formula & space group & system & method & remark & volume [Å³/atom] & experiment \\
\hline
Ru$_{2}$CoAl$_{4}$ & P4/mmm, no. 123 & - & rev-vdW-DF2 & - & 14.2 & - \\
PtRh$_{3}$Al & Imm2, no. 44 & - & DFT-r2SCAN & - & 14.0 & - \\
BaNbP$_{2}$ & R$\bar{3}$m, no. 166 & - & PET-OMat-S (machine-learned potential) & - & 22.8 & - \\
SrZnF$_{4}$ & I4$_{1}$/a, no. 88 & +0.5% biaxial strain in the (100) plane & CHGNet 0.3.0 (machine-learned potential) & - & 15.1 & unstrained SrZnF4 (I41/a): volume = 14.42 Å³/atom (diffraction) \\
I & I4/mmm, no. 139 & at 2 GPa & DFT (LDA) & - & 32.0 & I (Cmce) at ambient pressure: volume = 42.63 Å³/atom (diffraction) \\
Co$_{4}$Fe$_{3}$Pd & P$\bar{6}$m2, no. 187 & - & DFT-PBEsol & - & 11.3 & - \\
Cs$_{2}$NaScCl$_{6}$ double perovskite & - & - & PET-MAD-S 1.6 (machine-learned potential) & - & 28.9 & - \\
PdCuSn$_{6}$ & P$\bar{1}$, no. 2 & - & DFT-PBEsol & - & 23.3 & - \\
TaMoCN & P3m1, no. 156 & - & DFT-PBEsol & - & 10.5 & - \\
SrNbO$_{3}$ & P6$_{3}$mc, no. 186 & at 15 GPa & SevenNet-0 (machine-learned potential) & - & 13.1 & SrNbO3 (Pnma) at ambient pressure: volume = 13.07 Å³/atom (diffraction) \\
YSc$_{2}$Al$_{2}$N$_{5}$ & I4/mmm, no. 139 & - & PET-OMat-S (machine-learned potential) & - & 11.3 & - \\
CdHg3S4 & Pmm2 & - & DFT-HSE06 & - & 25.9 & - \\
ordered PbS$_{0.25}$Te$_{0.75}$ & R$\bar{3}$m, no. 166 & - & DFT-r2SCAN & - & 32.6 & - \\
MgMo$_{5}$Te$_{8}$ & F$\bar{4}$3m, no. 216 & - & r²SCAN+SOC & - & 26.8 & - \\
CsAgAu2Se2 & C2/m & -1.6% biaxial strain in the (001) plane & DFT-HSE06 & - & 34.7 & - \\
ZrMo$_{2}$Se$_{4}$Te$_{2}$ & Cm, no. 8 & -1.5% biaxial strain in the (010) plane & rVV10 & - & 24.1 & - \\
Fe$_{5}$Pt$_{4}$Ni & P4/mmm, no. 123 & +0.75% uniaxial strain along [001] & DFT-PBEsol & - & 13.0 & - \\
ordered InSe$_{0.5}$S$_{0.5}$ & P2/m, no. 10 & - & PET-MAD-S 1.6 (machine-learned potential) & doubtful: it relaxed to a cell whose proportions differ from the given one's by over 8% & 26.1 & - \\
LiZrNO & Pmmn, no. 59 & - & DFT-PBEsol & - & 10.8 & - \\
GaAl$_{2}$As$_{3}$ & P3m1, no. 156 & - & PET-OMat-S (machine-learned potential) & - & 23.6 & - \\
Zr4Ti2BSb2 & Amm2 & -1% biaxial strain in the (100) plane & SevenNet-l3i5 (machine-learned potential) & - & 19.2 & - \\
Rh$_{3}$Ni$_{7}$ & C2/m, no. 12 & -1% biaxial strain in the (100) plane & DFT-PBEsol & - & 11.3 & - \\
RbErS$_{2}$ & P6$_{3}$/mmc, no. 194 & - & DFT-PBEsol & - & 26.1 & RbErS2 (R-3m): volume = 26.67 Å³/atom (293 K, diffraction) \\
NiAs-type PtSn & P63/mmc & +0.75% biaxial strain in the (11-20) plane & BEEF-vdW & - & 21.5 & unstrained PtSn (P63/mmc): volume = 19.78 Å³/atom (diffraction) \\